DFT results

When Ta2Ti2Cu3 (P3m1, trigonal) is calculated with HSE06, the mean density of states in a window of roughly ±0.2 eV centred on E_F is 0.810 states/eV per atom.
We ran HISS on VCoGe2 (P4/nmm, tetragonal) (-0.5% (001) biaxial strain) and found that its mean density of states in a window of roughly ±0.2 eV centred on E_F is 0.262 states/eV per atom.
We ran MS-B86bl on PtNi7 (P-6m2) and found that its mean density of states in a window of roughly ±0.2 eV centred on E_F is 1.209 states/eV per atom, its spin polarization P close to the Fermi level is -71.66 % and its maximum spin magnetic moment on a single atom is 0.797 Bohr magnetons.
When V5MnFe4 (P4/mmm, tetragonal) (-1.5% (001) biaxial strain) is calculated with MGGAC (remark: doubtful), the mean density of states in a window of roughly ±0.2 eV centred on E_F is 0.761 states/eV per atom, the spin polarization P close to the Fermi level is 44.63 % and the maximum spin magnetic moment on a single atom is 1.935 Bohr magnetons.
We ran PBEsol on ZrTiVN3 (P3m1, trigonal) (-3% (11-20) biaxial strain) and found that its mean density of states in a window of roughly ±0.2 eV centred on E_F is 0.510 states/eV per atom, its E_strained − E_unstrained is 33.04 meV/atom and its average in-plane normal stress (+ tensile, − compressive) is -18.19 GPa.
We ran r2SCAN on Hf2CAs (P63/mmc, hexagonal) (+2% (0001) biaxial strain) and found that its mean density of states in a window of roughly ±0.2 eV centred on E_F is 0.402 states/eV per atom, its E_strained − E_unstrained is 12.44 meV/atom and its average in-plane normal stress (+ tensile, − compressive) is 6.064 GPa.
When Nb6AlSnC2 (Fm-3m, cubic) is calculated with HISS, the mean density of states in a window of roughly ±0.2 eV centred on E_F is 1.188 states/eV per atom.
When Ta4Ru5 (I4/mmm, tetragonal) is calculated with r2SCAN, the mean density of states in a window of roughly ±0.2 eV centred on E_F is 0.799 states/eV per atom.
When L12 PtNi3 (Pm-3m, cubic) (shear strain of +1.2% between the [110] and [001] directions) is calculated with PBEsol, the mean density of states in a window of roughly ±0.2 eV centred on E_F is 1.631 states/eV per atom, the mean carrier speed at the Fermi energy is 2.530 10⁵ m/s, the spin polarization P close to the Fermi level is -61.22 %, the maximum spin magnetic moment on a single atom is 0.680 Bohr magnetons, the E_strained − E_unstrained is 0.741 meV/atom and the stress in shear is 1.710 GPa.
We ran HSE03 on Y4CNS2 (P2/m, monoclinic) (-0.8% (001) biaxial strain) and found that its mean density of states in a window of roughly ±0.2 eV centred on E_F is 0.201 states/eV per atom, its E_strained − E_unstrained is 1.898 meV/atom and its average in-plane normal stress (+ tensile, − compressive) is -2.074 GPa.
When CoSc2O (R-3m, rhombohedral) (-3% uniaxial strain parallel to [0001]) is calculated with r2SCAN+rVV10, the mean density of states in a window of roughly ±0.2 eV centred on E_F is 0.649 states/eV per atom, the mean carrier speed at the Fermi energy is 3.286 10⁵ m/s, the E_strained − E_unstrained is 7.988 meV/atom and the uniaxial normal stress (compression negative) is -6.450 GPa.
We ran r2SCAN on Mg2SnHg2S5 (R3m, rhombohedral) (under 8 GPa pressure) and found that its mean density of states in a window of roughly ±0.2 eV centred on E_F is 0.140 states/eV per atom.
When D019 Fe3Ge (P63/mmc) (-3.6% biaxial strain in the (0001) plane) is calculated with BEEF-vdW, the mean density of states in a window of roughly ±0.2 eV centred on E_F is 0.621 states/eV per atom, the spin polarization P close to the Fermi level is -34.18 %, the maximum spin magnetic moment on a single atom is 2.162 Bohr magnetons, the E_strained − E_unstrained is 39.66 meV/atom and the average in-plane normal stress (+ tensile, − compressive) is -16.10 GPa. In the lab, unstrained Fe3Ge (hexagonal kagome, Mn3Sn type, P63/mmc) shows an ordered moment of 2 μB (for Fe).
We ran rVV10 on FeNbF6 (Fm-3m, cubic) (under 3 GPa pressure) and found that its mean density of states in a window of roughly ±0.2 eV centred on E_F is 0.620 states/eV per atom, its spin polarization P close to the Fermi level is -100 % and its maximum spin magnetic moment on a single atom is 3.465 Bohr magnetons.
We ran r2SCAN on Ba4NiP (P2/m, monoclinic) and found that its mean density of states in a window of roughly ±0.2 eV centred on E_F is 0.642 states/eV per atom.
When Au3Ag7 (C2/m, monoclinic) is calculated with r2SCAN, the mean density of states in a window of roughly ±0.2 eV centred on E_F is 0.249 states/eV per atom, the Hill shear modulus is 30.60 GPa, the Young's modulus (Voigt–Reuss–Hill average) is 84.44 GPa, the Poisson's ratio ν_H in the Hill approximation is 0.380, the polycrystalline longitudinal elastic wave velocity v_l is 3.499 km s⁻¹ and the speed of sound (shear waves, polycrystal) is 1.541 km s⁻¹.
We ran LDA on RuNi3GeSi3 (R3, rhombohedral) and found that its mean density of states in a window of roughly ±0.2 eV centred on E_F is 0.363 states/eV per atom.
When Zr2V2CN3 (Cmmm) (on the lattice of Ti2V2CN3) is calculated with vdW-DF3-opt1, the mean density of states in a window of roughly ±0.2 eV centred on E_F is 0.486 states/eV per atom.
When Hf2MnIr2NiAl2 (P-4m2, tetragonal) is calculated with LDA, the mean density of states in a window of roughly ±0.2 eV centred on E_F is 0.499 states/eV per atom.
When Hf2TiCrN4 (Pmm2, orthorhombic) (ε_biax = +1.6% in the (100) plane, all other strains zero) is calculated with LDA, the mean density of states in a window of roughly ±0.2 eV centred on E_F is 0.403 states/eV per atom, the spin polarization P close to the Fermi level is -0.49 % and the maximum spin magnetic moment on a single atom is 1.876 Bohr magnetons.
We ran vdW-DF-cx on FeCu2Au (R-3m, rhombohedral) and found that its mean density of states in a window of roughly ±0.2 eV centred on E_F is 0.595 states/eV per atom, its mean carrier speed at the Fermi energy is 4.728 10⁵ m/s, its spin polarization P close to the Fermi level is -47.22 % and its maximum spin magnetic moment on a single atom is 2.614 Bohr magnetons.
When Pd2Se3 (R-3m, rhombohedral) is calculated with LDA, the mean density of states in a window of roughly ±0.2 eV centred on E_F is 0.537 states/eV per atom.
We ran PBEsol on Fe2KSe2 (I4/mmm, tetragonal) and found that its mean density of states in a window of roughly ±0.2 eV centred on E_F is 0.486 states/eV per atom, its spin polarization P close to the Fermi level is 33.47 %, its maximum spin magnetic moment on a single atom is 2.716 Bohr magnetons, its spin-orbit-induced magnetic anisotropy energy (positive for an easy axis) is 0.108 meV/atom, its magnetocrystalline anisotropy energy density (positive for an easy axis) is 0.868 MJ/m³ and its orbital magnetic moment of the most magnetic element is 0.083 Bohr magnetons.
We ran r2SCAN on TaRh2 (Cmmm, orthorhombic) (ε_biax = +1.5% in the (100) plane, all other strains zero) and found that its mean density of states in a window of roughly ±0.2 eV centred on E_F is 0.471 states/eV per atom and its average in-plane normal stress (+ tensile, − compressive) is 8.345 GPa.